DFT results

formula, symmetry, case, method, remark, result, measured
InZn2Zr, P4/mmm, -, optB88-vdW, doubtful, ⟨v_F⟩ 5.811 10⁵ m/s, -
PbCdSn2Sb4, I-4, -, GGA-PBEsol, without LO-TO splitting, maximum zone-center phonon frequency (no LO-TO splitting) 166 1/cm, -
Ba3Fe2O9Pb, P-3m1, -, GGA-PBEsol, not the ground state, average volume per atom 13.1 Å³/atom, -
HgLi2SiTe4, I-42m, -, HISS, -, calculated lowest direct bandgap 1.952 eV, -
Ga2HfN4Zn, I-42m, -, GGA-PBEsol, without LO-TO splitting, maximum zone-center phonon frequency (no LO-TO splitting) 727 1/cm, -
Mn (manganese metal), R-3m, at a pressure of 15 GPa, HSE06 hybrid DFT, without LO-TO splitting, maximum zone-center phonon frequency (no LO-TO splitting) 305 1/cm, -
L12 MnNi3, -, -, HSE06 hybrid DFT, -, average volume per atom 11.6 Å³/atom, volume 11.60 Å³/atom (diffraction)
CuNi2Ta, P4/mmm, -, MACE-MPA-0 (machine-learned potential), doubtful: the cell is unstable against strain in DFT, bulk elastic modulus 185 GPa, -
Cd3HgSb4As4, R3m, -, HSE06 hybrid DFT, -, average volume per atom 25.6 Å³/atom, -
wurtzite cadmium selenide, P6_3mc, -1% [1-100] uniaxial strain, GGA-PBEsol, -, ΔE vs. the undeformed cell 0.400 meV atom⁻¹; stress along the uniaxial loading direction (positive for tension) -0.413 GPa, -
CoFeSiTi, I-4m2, -, TM, -, magnetization M 0.25 μB/atom, CoFeSiTi (F-43m): saturation moment per atom 0.3108 μB (magnetometry)
CaMgTe2, P-4m2, -, DD-r2SCANH, -, calculated E_gap 3.89 eV, -
Cl2Cu2I2Zn, Cmm2, -, r2SCAN meta-GGA, -, mean bond length at the Cl site for 3-fold coordination 2.354 Å, -
CNZr4, Cmmm, -, GGA-PBEsol, -, E_f -1.02 eV atom⁻¹, -
SnS, I41md, -, BLYP, -, calculated lowest direct bandgap 1.459 eV, "SnS (orthorhombic alpha, Pnma): smallest direct gap 1.5 eV"
LN-type zinc metastannate, -, -, GGA-PBEsol, -, average volume per atom 11.3 Å³/atom, -
BeCl4Cu2, I-42m, -, r2SCAN meta-GGA, -, direction-averaged hole mass m_h (harmonic mean) 2.305 m_e, -
AgCuAl2O4, P-6m2, -1% biaxial strain in the (0001) plane, r2SCAN meta-GGA, without LO-TO splitting, maximum zone-center phonon frequency (no LO-TO splitting) 848 1/cm, -
CaI4Tl2, C2/m, -, HISS, -, calculated E_gap 3.35 eV, -
Ag3Pt2Y, Imm2, -, GGA-PBEsol, -, bulk elastic modulus 144 GPa, -
In2GaAlSb3As, P1, -1% biaxial strain in the (001) plane, r2SCAN meta-GGA, -, average volume per atom 29.9 Å³/atom, -
CdGeI4, P2/m, -, DFT-LDA, doubtful: it includes the strain energy of another functional's geometry, GeI2–CdI2 mixing energy (R-3m endmembers as reference) 5.422 meV atom⁻¹, -
Ti2Ag, I4/mmm, -1% uniaxial strain along [001], EAM (force field), -, ΔE vs. the undeformed cell 0.273 meV atom⁻¹; stress along the uniaxial loading direction (positive for tension) -0.472 GPa, -
AgCuHgS4Si, I-4, -, GGA-PBEsol, -, bulk elastic modulus 77 GPa, -
AlGaInN3, P3m1, (11-20)-plane biaxial strain: -1%, HSE06 hybrid DFT, -, calculated E_gap 2.00 eV, -
Y3CuIn2Al3, P-62m, -, r2SCAN meta-GGA, -, E_f -0.55 eV atom⁻¹, -
VIr5, Cmmm, -, DFT-LDA, -, density of states within about 0.4 eV of the Fermi energy 0.755 states/eV per atom, -
VPd, Pmma, -, HSE06 hybrid DFT, -, density of states within about 0.2 eV of the Fermi energy 0.912 states/eV per atom; ⟨v_F⟩ 3.717 10⁵ m/s, -
TiSi2C3, P63mc, -, WC, doubtful: it includes the strain energy of another functional's geometry, E_f -0.13 eV atom⁻¹, -
ordered Cd0.25Mg0.75O, P-4m2, -, optB88-vdW, -, E_f -2.50 eV atom⁻¹, -
CoIrSi4Ta2Zr2, C222, -, DFT-LDA, doubtful: it includes the strain energy of another functional's geometry, ZrTaCoSi2–ZrTaIrSi2 mixing energy (I-4m2 endmembers as reference) -8.498 meV atom⁻¹, -
ZnSnSbP, Cc, -, HSE06 hybrid DFT, -, E_f -0.17 eV atom⁻¹, -